| compound | symmetry | case | functional | mean atomic volume [A^3/atom] | measured |
|---|---|---|---|---|---|
| Ag<sub>2</sub>ZnC<sub>4</sub>N<sub>4</sub>S<sub>4</sub> | C2/c, #15 | uniaxial [100] strain of +0.75% | GGA-PBEsol | 20.1 | unstrained Ag2ZnC4N4S4 (C2/c): volume = 19.50 Å³/atom (178 K, diffraction) |
| β-cristobalite silica | Fd-3m, #227 | - | GGA-PBEsol | 17.1 | volume = 15.04 Å³/atom (diffraction) |
| wurtzite gallium arsenide | - | - | revTPSS | 22.8 | GaAs (F-43m): volume = 22.59 Å³/atom (diffraction) |
| PbAsO<sub>3</sub> | Fm-3m, #225 | - | GGA-PBEsol | 12.4 | - |
| PdNiSi2 | Pmc21 | +3% biaxial strain in the (100) plane | MACE-MPA-0 (machine-learned potential) | 13.6 | - |
| Ga<sub>3</sub>AlP<sub>2</sub>As<sub>2</sub> | Pmm2, #25 | - | GGA-PBEsol | 21.8 | - |
| ilmenite-type magnesium metagermanate | R-3, #148 | uniaxial [11-20] strain of +0.75% | PET-MAD-S 1.6 (machine-learned potential) | 9.7 | unstrained MgGeO3 (R-3): volume = 9.67 Å³/atom (diffraction) |
| SnGe<sub>3</sub>Te<sub>4</sub> | C2/m, #12 | uniaxial [100] strain of -3.6% | r²SCAN | 27.6 | - |
| Zn<sub>3</sub>S<sub>2</sub>Se | P3m1, #156 | biaxially strained by -1.5% in the (0001) plane | PBE+D3(BJ) | 20.5 | - |
| GaAlAs<sub>2</sub> | P3m1, #156 | - | GGA-PBEsol | 22.8 | - |
| Be<sub>3</sub>CS | P3m1, #156 | biaxially strained by -2.4% in the (0001) plane | PBE+D3(BJ) | 9.6 | - |
| Cs<sub>2</sub>AuF<sub>4</sub> | I4/mmm, #139 | - | GGA-PBE | 22.6 | - |
| Hf2TiWO8 | Pmmm | +0.8% uniaxial strain along [100] | MACE-MPA-0 (machine-learned potential) | 12.3 | - |
| RhSb3 | Im-3 | - | GGA-PBE | 25.7 | volume = 24.59 Å³/atom (diffraction) |
| BaCo<sub>2</sub>Bi<sub>2</sub>O | P4/mmm, #123 | biaxially strained by -2.25% in the (001) plane | MACE-MPA-0 (machine-learned potential) | 24.2 | - |
| AlInGa4P4As2 | Cm | - | MACE-MPA-0 (machine-learned potential) | 22.6 | - |